With optB88-vdW, we obtain for Ta2Mo [P4/mmm] a density of states within about 0.2 eV of the Fermi level of 0.945 states/eV per atom.
With DFT (PBEsol), we obtain for Ta5W [C2/m] a volume of 17 Å³ per atom.
With DFT (PBEsol), we obtain for PtGe2 [Pnnm] an electron-phonon coupling constant λ of 0.409 and an electrons' mean free path at 300 K of 7.560 nm.
Calculations on KTaF6 [Fm-3m] with SCAN yield a formation energy of -3.5 eV per atom.
With DFT-LDA, we obtain for ordered HfTa0.5Nb0.5Ge [Immm] a density of states within about 0.2 eV of the Fermi level of 0.467 states/eV per atom.
With DFT (PBEsol), we obtain for LiTaOsPb [F-43m] a static dielectric constant of 42.
Calculations on Ba2LaTaO6 [C2/m] (-3% (001) biaxial strain, out-of-plane dimension fixed) with GW (G₀W₀@HSE06) yield a theoretical band gap of 5.5 eV.
Calculations on MgAgNiAl [F-43m] with DFT (PBEsol) yield an elastic Debye temperature of 354.7 K.
With r2SCAN0, we obtain for Sr2TiPtO6 [I4/m] a volume of 12 Å³ per atom.
Calculations on TaZrWSi6 [Fmm2] with rSCAN yield a volume of 15 Å³ per atom.
Calculations on ordered In0.5Al0.5Bi [Pmmn] with DFT (PBEsol) yield a volume of 27 Å³ per atom.
Calculations on Au2Se2BrCl [P1] with rVV10 yield a volume of 28 Å³ per atom.
With r2SCAN+D3(BJ), we obtain for SbGaSe2Te [Cm] a volume of 27 Å³ per atom.
With WC, we obtain for TaNbMoAu [F-43m] a theoretical band gap of 0.0 eV.
With r2SCAN meta-GGA, we obtain for KAuC2 [P42/mmc] (+2.4% (001) biaxial strain) a strain normal to the (001) plane of -1.651 %.
With vdW-DF-C09, we obtain for Mo2IrCu [Fmmm] a density of states within about 0.4 eV of the Fermi level of 0.977 states/eV per atom.
With DFT (PBEsol), we obtain for In3Sn2PbSb3 [R3] a volume of 29 Å³ per atom.
With DFT (PBEsol), we obtain for CaAgZn2 [R3m] a resistivity times mean free path, ρλ (mean over directions) of 10.51 10⁻¹⁶ Ω m², a resistivity times mean free path, ρλ (in the basal plane) of 9.083 10⁻¹⁶ Ω m², a resistivity times mean free path, ρλ (along c) of 15.33 10⁻¹⁶ Ω m², a Poisson's ratio (Hill average) of 0.283, a longitudinal speed of sound in a polycrystal of 3.677 km/s and a transverse speed of sound in a polycrystal of 2.023 km/s.
Calculations on NaCa2TaO5 [Immm] with HSE06 hybrid DFT yield a mean electron effective mass of 1.56 electron masses.
With DFT (PBEsol), we obtain for Li2BaMg2Ge2 [R-3m] a volume of 22 Å³ per atom. Experiment gives it a volume of 22.88 Å³/atom (298 K, diffraction).
With DFT (PBEsol), we obtain for Sn5SSe2Te2 [I4mm] a lowest optical phonon at the zone centre (negative if imaginary) of -67.54 cm⁻¹.
Calculations on InGa3N4 [Pmm2] with PET-OMat-S+D3(BJ) (machine-learned potential) yield a volume of 12 Å³ per atom.
Calculations on Ba2MgSe2Cl2 [I4/mmm] (keeping the Ba2MgS2Cl2 lattice) with evGW0@r2SCAN yield a theoretical band gap of 3.2 eV.
With HSE06 hybrid DFT, we obtain for AgCuCdSnS4 [I-4] a formation energy of -0.5 eV per atom.
With PET-OMat-S (machine-learned potential), we obtain for TaPd [P4/nmm] (-1.5% (001) biaxial strain) a volume of 17 Å³ per atom.
With PET-OMat-S (machine-learned potential), we obtain for CaMgS2 [P4/mmm] (remark: without LO-TO splitting) a highest zone-center phonon frequency of 311 cm⁻¹.
With r2SCAN meta-GGA, we obtain for KSrSb [F-43m] a volume of 43 Å³ per atom.
With DFT (PBEsol), we obtain for NaBO2 [Cmc21] (+3% uniaxial strain along [010], other dimensions held) an energy relative to the unstrained cell of 3.676 meV/atom and a uniaxial stress, positive in tension of 2.919 GPa.
With r2SCAN meta-GGA, we obtain for Sr2Mg3AsP7 [Cm] a mean electronic relative permittivity of 9.490 and a long-wavelength refractive index (mean over directions) of 3.081.
With DFT (PBEsol), we obtain for FrPdH [Cmcm] (remark: doubtful) a hole mass (harmonic mean over directions) of 1.333 m_e.
With HISS, we obtain for Ge4Si [C2/m] a theoretical band gap of 1.2 eV. Measurements on Ge0.8Si0.2 (diamond, random alloy, Fd-3m) find a band gap of 0.85 eV (300 K).
With DFT (PBEsol), we obtain for Cs2CaZn2Se3S [Cm] (remark: doubtful) a hole mass (harmonic mean over directions) of 0.609 m_e.